Crystal  Space group  System  measured  Functional  Remark  Cell volume per atom [Å3/atom]
rubidium hexaiodotellurate  Fm-3m, No. 225  -  -  SevenNet-l3i5 (machine-learned potential)  -  47.1
Co3NiSi8  I4/mmm  -2% biaxial strain in the (001) plane  -  GFN1-xTB (tight binding)  -  13.7
mercurous fluoride  I4/mmm, No. 139  -  volume = 18.25 Å³/atom (diffraction)  r2SCAN+D3(BJ)  -  18.0
HfSi2O6  C222, No. 21  -  -  DFT-PBEsol  doubtful  17.0
Sn2ZrTiO6  P4mm  -  -  DFT (LDA)  -  12.9
HfTaAlC  P-3m1  +2.4% uniaxial strain along [0001]  -  PET-MAD-S 1.6 (machine-learned potential)  -  15.4
TiCoCu2  P4mm  +1.5% biaxial strain in the (001) plane  -  DFT-PBEsol  -  12.3
Na2CaNI  P4/mmm  -1.5% uniaxial strain along [100]  -  PBE+D2  -  21.6
Na3As-type sodium antimonide  -  uniaxially strained by +1% along [1-100]  unstrained Na3Sb (P63/mmc): volume = 29.48 Å³/atom (diffraction)  PET-OMat-S (machine-learned potential)  -  30.1
SrCaZr2O6  Imm2, No. 44  -  -  DFT-r2SCAN  -  13.6
Li8GeO6  P63cm, No. 185  -  volume = 9.37 Å³/atom (diffraction)  DFT-PBEsol  -  9.3
ordered Hf0.25Ti0.75O2  Cm, No. 8  -  -  DFT-PBEsol  -  12.5
WSSe  P-3m1, No. 164  -  -  PET-OMat-S+D3(BJ) (machine-learned potential)  -  18.8
lanthanum lutetium oxide  P3m1, No. 156  -  -  CHGNet 0.3.0 (machine-learned potential)  -  14.7
vacancy-ordered double perovskite cesium hexachlorotungstate(IV)  -  -  volume = 29.87 Å³/atom (293 K, diffraction)  DFT-PBEsol  -  29.0
RuFe2Ni  P4/mmm, No. 123  -  -  MACE-MPA-0 (machine-learned potential)  -  12.3
CsCl-type IrAl  -  at 8 gigapascals  -  MACE-MPA-0 (machine-learned potential)  -  13.3
Pb2SnTiO6  Fm-3m  -  -  LDA+U  -  12.7
barium manganese fluoride  Cmc21, No. 36  spin-paired calculation  BaMnF4 (Cmc21): volume = 15.93 Å³/atom (255 K, diffraction)  DFT-r2SCAN  -  14.2
In4GaP2As3  Imm2, No. 44  -  -  r2SCAN+rVV10  -  25.9
Li2PdO2  Immm, No. 71  uniaxially strained by -0.75% along [010]  unstrained Li2PdO2 (Immm): volume = 10.41 Å³/atom (diffraction)  DFT-PBEsol  -  10.2
ordered In0.5Ga0.5N  P3m1, No. 156  uniaxially strained by -3% along [1-100]  -  GFN1-xTB (tight binding)  -  14.8
Cs2CaSnBr6  P4/mmm, No. 123  at 1 gigapascals  -  SevenNet-l3i5 (machine-learned potential)  -  38.1
TaWC2  Pmm2, No. 25  under biaxial strain of +1% in the (001) plane  -  DFT-PBE  -  11.2